First-principles data

## monoclinic rubidium thallium terbium sulfide (Rb2TlTb3S6) [C2/m], at 1 GPa
HSE results
maximum site-projected spin moment: 5.986 μB

## cubic intermetallic ScNiZnAl [F-43m]
HSE12 results
calculated energy band gap: 0.00 eV

## rhombohedral lithium iron oxide (LiFeO3) [R-3]
HSE12 results
calculated minimum direct band gap: 2.963 eV
maximum site-projected spin moment: 2.920 μB

## orthorhombic lanthanum lutetium silicide (LaLuSi2) [Amm2]
GGA-PBEsol results
near-Fermi-level density of states (DOS, window half-width ≈ 0.2 eV): 0.688 states/eV per atom
mean Fermi speed: 3.234 10⁵ m/s
polycrystalline shear modulus in the Voigt-Reuss-Hill approximation: 50.08 GPa
VRH-averaged elastic modulus E: 125.4 GPa
Hill-averaged Poisson ratio: 0.252
longitudinal acoustic velocity (polycrystalline average): 4.682 km/s

## AlMoN2 [P-3m1]
r²SCAN results
near-Fermi-level density of states (DOS, window half-width ≈ 0.2 eV): 0.278 states/eV per atom
mean Fermi speed: 6.392 10⁵ m/s

## LaFCl2 [R3m], at 2 GPa
MACE-MPA-0+D3(BJ) (machine-learned potential) results
volume: 22.0 Å^3/atom

## monoclinic ordered Ba0.5Sr0.5GaF5 [C2]
GGA-PBEsol results
formation energy: -3.17 eV per atom

## monoclinic VSn2TaTe7Se [Pm], at 2 GPa
rev-vdW-DF2 results
volume: 27.1 Å^3/atom

## tetragonal manganese platinum silicide (MnPt7Si2) [I4/mmm]
GGA-PBEsol results
volume: 15.0 Å^3/atom

## triclinic ordered AgCd0.5Zn1.5GaS4 [P1], -3% uniaxial strain along [010]
HSEsol results
calculated energy band gap: 2.51 eV

## cubic intermetallic MnPtPdCu [F-43m]
HSE results
remark: not the ground state
volume: 14.4 Å^3/atom

## In8AlGaAs10 [Cm], +1% uniaxial strain along [010]
GGA-PBEsol results
strain energy: 0.632 meV per atom
stress along the uniaxial loading direction (positive for tension): 0.770 GPa

## cubic cobalt nickel selenide (CoNi3Se4) [P-43m], -0.5% biaxial strain in the (110) plane
LDA results
magnetic moment: 0.14 μB per atom

## tetragonal YbSbO4 [I41/amd]
PET-OMat-S (machine-learned potential) results
remark: without LO-TO splitting
highest phonon wavenumber at q = 0 (without LO–TO splitting): 797 cm-1
experiment: YbSbO4 (monoclinic, alpha-PrSbO4 type, P21/c): highest zone-centre phonon = 746 cm⁻¹ (powder, Raman spectroscopy)

## orthorhombic strontium manganese iridium arsenide (SrMnIrAs2) [F222], +0.8% uniaxial strain along [001]
GGA-PBEsol results
near-Fermi-level density of states (DOS, window half-width ≈ 0.4 eV): 0.531 states/eV per atom
maximum site-projected spin moment: 2.466 μB
strain energy: 0.156 meV per atom
stress along the uniaxial loading direction (positive for tension): 0.365 GPa

## CdCl2-type CoCl2
M08-SO results
magnetic moment: 1.00 μB per atom

## monoclinic intermetallic IrCu11 [C2/m]
PET-OMat-S (machine-learned potential) results
polycrystalline shear modulus in the Voigt-Reuss-Hill approximation: 51.74 GPa
VRH-averaged elastic modulus E: 139.7 GPa
Hill-averaged Poisson ratio: 0.349
longitudinal acoustic velocity (polycrystalline average): 4.686 km/s
S-wave velocity of the polycrystalline material: 2.254 km/s
θ_D from elastic constants: 328.5 K

## rhombohedral ordered Hf0.5Zr0.5MoN2 [R3m]
PET-OMat-S (machine-learned potential) results
polycrystalline shear modulus in the Voigt-Reuss-Hill approximation: 63.24 GPa
VRH-averaged elastic modulus E: 175.6 GPa
C11: 338.4 GPa
C12: 240.1 GPa
C13: 221.1 GPa
C33: 328.0 GPa

## rock-salt TlCl, -2% biaxial strain in the (110) plane
HSE results
remark: without LO-TO splitting
highest phonon wavenumber at q = 0 (without LO–TO splitting): 78 cm-1
experiment: unstrained TlCl (Pm-3m): zone-centre TO phonon = 64 cm⁻¹ (far-infrared spectroscopy)

## tetragonal Rb2TiClBr5 [I4mm]
PET-OMAD-S (machine-learned potential) results
volume: 30.7 Å^3/atom

## monoclinic titanium molybdenum tantalum carbide (TiMoTaC3) [C2/c]
GGA-PBEsol results
near-Fermi-level density of states (DOS, window half-width ≈ 0.4 eV): 0.388 states/eV per atom
relative energy vs. Imm2 ordering: -0.396 meV per atom

## tetragonal intermetallic NdPd2Pb2 [I4/mmm]
HSE results
remark: not the ground state; doubtful: the cell isn't fully relaxed
volume: 24.7 Å^3/atom

## trigonal magnesium cerium palladium phosphide (MgCePd2P2) [P-3m1]
r2SCAN+rVV10 results
volume: 17.2 Å^3/atom

## monoclinic Sr2Pd2TeSeO12 [C2]
LDA results
CBM effective mass: 2.33 m₀